formula  symmetry  system  functional  remark  ε(0)  experiment
CdGeTeO6  P312  -  PBEsol  -  10.9  -
InGa2Al2P5  I-4m2  -4.5% biaxial strain in the (001) plane, other dimensions held  PBEsol  doubtful  11.4  -
SrCaO4  C2  -  PBEsol  -  8.9  -
Hf3ZrO8  I-42m  -1% biaxial strain parallel to (001)  PBEsol  -  50.9  -
B4P3Bi  I-42m  -  SOGGA11  doubtful  13.2  -
Rb2MgGeS4  I-42m  -  PBEsol  -  7.6  -
barium hexafluorosilicate  Fm-3m  -  PBEsol  -  4.8  -
MgZn2O3  P3m1  -  r²SCAN  -  7.8  -
Sr2MgO2I2  C2/m  -  PBEsol  -  11.9  -
cesium silver bismuth bromide  Fm-3m  at 3 GPa  PBEsol  -  12.2  -
LiBi4Ta3O14  C2/c  -  r²SCAN  -  68.7  static permittivity = 65.1 (polycrystal, 97.6% dense, microwave TE01δ dielectric resonator)
ScGaO3  P6_3/mmc  -  PBEsol  -  42.7  -
lanthanum copper oxyselenide  P4/nmm  -  PBEsol  -  20.4  -
C2H5F6N2As  P2_1/c  -  r2SCAN+D4  -  4.8  -
La2WO6  Pmn2_1  -0.75% biaxial strain parallel to (001)  PBEsol  -  21.4  -
CaMg2S3  C2/c  -  PBEsol  -  16.2  -